[r²SCAN] BaCuScS3 in Cmcm: volume = 21.3 Å³ per atom
[r²SCAN] Cs2TiCl4 in Cmcm: volume = 32.6 Å³ per atom
[r²SCAN] Mg3N2 in R-3c: volume = 12.0 Å³ per atom
[PBE] monoclinic Hf₇O₁₁N₂ in C2/m, No. 12: volume = 14.2 Å³ per atom
[r²SCAN] cubic MnCdCs₂F₆ in Fm3̄m, No. 225: volume = 17.0 Å³ per atom
[r²SCAN] cubic SnWZr₂ in F4̄3m, No. 216: volume = 19.7 Å³ per atom
[r2SCAN+rVV10] tetragonal RbCsF₂ in P4/mmm, No. 123: volume = 21.1 Å³ per atom
[r2SCAN+rVV10] monoclinic ScTl₃Cl₆ in P2₁/c, No. 14: volume = 29.0 Å³ per atom
[r²SCAN] orthorhombic NiCrB in Pnma, No. 62: volume = 9.4 Å³ per atom
[r²SCAN] monoclinic ScCuPr₂O₆ in P2₁/c, No. 14: volume = 12.3 Å³ per atom
[r²SCAN] Ba2InS3Cl in Cmc21: volume = 31.5 Å³ per atom
[r2SCAN+rVV10] CrP2O7 in C2: volume = 10.7 Å³ per atom
[r²SCAN] Tl2PtS3 in P21/m: volume = 23.6 Å³ per atom
[r2SCAN+rVV10] cubic Cu₁₃La in Fm3̄c, No. 226: volume = 13.3 Å³ per atom
[r2SCANh] Cu4TiS4 in I-42m: volume = 17.3 Å³ per atom
[r2SCAN+U] triclinic Cr₃O₅ in P1̄, No. 2: volume = 9.8 Å³ per atom
[r2SCAN+rVV10] KGaF3 in R-3m: volume = 15.9 Å³ per atom
[r²SCAN] tetragonal IrSc₄B₂As in I4/mcm, No. 140: volume = 15.8 Å³ per atom
[r²SCAN] rhombohedral manganous ferrite in R3m, No. 160: volume = 10.7 Å³ per atom [measured: MnFe2O4 (Fd-3m): volume = 10.96 Å³/atom (diffraction)]
[r2SCAN+D4] triclinic P₈O₁₇ in P1, No. 1: volume = 14.4 Å³ per atom
[r²SCAN] orthorhombic AlCuTi in Amm2, No. 38, no spin: volume = 14.4 Å³ per atom
[r²SCAN] tetragonal lanthanum platinum borocarbide in I4/mmm, No. 139: volume = 13.5 Å³ per atom
[HSE06] Li2OsNbO6 in R3: volume = 10.2 Å³ per atom
[PBE] orthorhombic PtRb₂Sb₂ in Cmcm, No. 63: volume = 37.5 Å³ per atom
[r²SCAN] tetragonal ZnCdPt₂ in P4/mmm, No. 123: volume = 15.7 Å³ per atom [measured: volume = 15.22 Å³/atom (diffraction)]
[r2SCAN+rVV10] monoclinic Be₂LiNaN₂ in P2/c, No. 13: volume = 12.7 Å³ per atom
[r²SCAN] cubic RhMg₂H₆ in Fm3̄m, No. 225: volume = 7.9 Å³ per atom
[r²SCAN] tetragonal Sn₃ZnNi₃Nb₂ in I4̄m2, No. 119: volume = 17.6 Å³ per atom
[r2SCANh] monoclinic NbYCa₂O₆ in P2₁, No. 4: volume = 12.9 Å³ per atom
[r²SCAN] PbFCl-type strontium bromide fluoride: volume = 21.9 Å³ per atom
[r²SCAN] rhombohedral Ni₅Li₂Si₃ in R3̄m, No. 166: volume = 10.5 Å³ per atom
[r²SCAN] Sc2NiSi2 in P4/mbm: volume = 15.9 Å³ per atom